With rev-vdW-DF2, we obtain for 1T-SnSSe an atomic volume of 25.0 Å3/atom. With PBEsol, we obtain for the Co-Cu compound Co3Cu2 (C2/m) (biaxial ε_∥ = +0.8%, (100) plane) a net spin moment of 0.97 μB/atom. Calculations on Ti5NbC3N3 (Cm) (-2.4% strain applied along the [100] axis) with GFN1-xTB (tight binding) yield an atomic volume of 8.9 Å3/atom. Calculations on MoCrS4 (P-6m2) with r²SCAN+rVV10 yield an isotropic shear modulus μ (Hill approximation) of 38.53 GPa, a Hill Young's modulus E_H of 94.03 GPa, a C11 of 225.0 GPa, a C12 of 58.80 GPa and a C13 of 10.56 GPa. With TPSS, we obtain for the Ca-Pt compound CaPt2 (Fd-3m) (same cell size and shape as CaAl2) a DOS within ~0.2 eV of E_F of 0.729 states/eV per atom. With PET-OMat-S (machine-learned potential), we obtain for antifluorite Li2Te (Fm-3m) (at 1 GPa) an atomic volume of 22.2 Å3/atom. In the lab, Li2Te (Fm-3m) at ambient pressure shows a volume of 22.93 Å³/atom (diffraction). With PBE, we obtain for Si2CGe (R3m) an a of 3.428 Å, a density ρ of 3.806 g/cc and an average nearest-neighbour interatomic distance of 2.047 Å. With optB88-vdW, we obtain for ordered Mo0.5W0.5S2 (P-6m2) an atomic volume of 18.5 Å3/atom.